Simulation summary

According to r²SCAN, CaCN2 (R-3m, rhombohedral) has a stiffness matrix element C33 of 221.4 GPa, a stiffness matrix element C44 of 6.45 GPa and a Poisson's ratio ν_H in the Hill approximation of 0.380. At the PBEsol level, GaP (pressure: 0.5 GPa) shows a κ_l,avg (300 K) of 105.9 W/mK and an orientation-averaged phonon thermal conductivity at 300 K for isotopically pure material of 119.1 W/mK. When GaP (F-43m) at ambient pressure is measured, the thermal conductivity is 75.2 W/(m K) (300 K). According to HSE06@PBE, AlPO4 (I-4, tetragonal) (pressure: 4 GPa) has a calculated min. direct gap of 8.191 eV. According to PBEsol, ZrTi2TaN4 (P4mm, tetragonal) has a stiffness matrix element C33 of 601.0 GPa, a stiffness matrix element C44 of 126.1 GPa, a Poisson's ratio ν_H in the Hill approximation of 0.261, a polycrystalline longitudinal sound velocity of 7.801 km s⁻¹, an isotropic aggregate V_S of 4.435 km s⁻¹ and a Debye temperature derived from elastic moduli of 674.8 K. At the rigid-ion Morse (force field) level, Li2O (Fm-3m, cubic) ((001)-plane biaxial strain: -3%) shows a volume per atom of 8.0 Å³ per atom. When unstrained Li2O (Fm-3m) is measured, the volume is 8.26 Å³/atom (diffraction). According to PBEsol, TiNb2N3 (P-6m2, hexagonal) has a volume per atom of 10.3 Å³ per atom. According to PBE, zinc-blende HgTe has a volume per atom of 36.9 Å³ per atom. As measured, it has a volume of 33.85 Å³/atom (diffraction). According to r²SCAN, CuAl (P63/mmc, hexagonal) has a DOS within ~0.2 eV of E_F of 0.299 states/eV per atom, an average v_F of 7.535 10⁵ m/s, a G_VRH of 51.21 GPa, a Young's modulus (Voigt–Reuss–Hill average) of 134.9 GPa, a stiffness matrix element C11 of 176.5 GPa and a stiffness matrix element C12 of 101.7 GPa. Measurements on CuAl (C2/m) find a Young's modulus of 155 GPa. At the PBEsol level, AuTa (P4/mmm) (on the lattice of AuCu) shows a DOS within ~0.2 eV of E_F of 0.597 states/eV per atom and an average v_F of 6.730 10⁵ m/s. At the PBE level, rock-salt RbBr (Fm-3m, cubic) shows a polycrystalline longitudinal sound velocity of 2.535 km s⁻¹, an isotropic aggregate V_S of 1.413 km s⁻¹ and a Debye temperature derived from elastic moduli of 133.5 K. In experiments on RbBr (Fm-3m), the longitudinal speed of sound is 2.58 km/s (298 K), the transverse speed of sound is 1.4 km/s (at 298 K) and the Debye temperature is 131 K. According to MEAM (force field), B2 PdCu (Pm-3m) has a volume per atom of 12.7 Å³ per atom. Experimentally, it has a volume of 13.34 Å³/atom (diffraction). According to LDA, MgGeN2 (R3m, rhombohedral) (remark: doubtful: the gap is so narrow that the bands may be inverted) has a CBM effective mass of 0.12 m₀.